DFT-r2SCAN run on orthorhombic Ba2InSbSe5 (Cmc21, No. 36) finished: b-axis lattice constant = 19.222 Å, unit-cell parameter c = 13.270 Å [experiment: a = 4.305, b = 18.968, c = 13.034 Å (153 K, X-ray diffraction, on the paper's own axes)]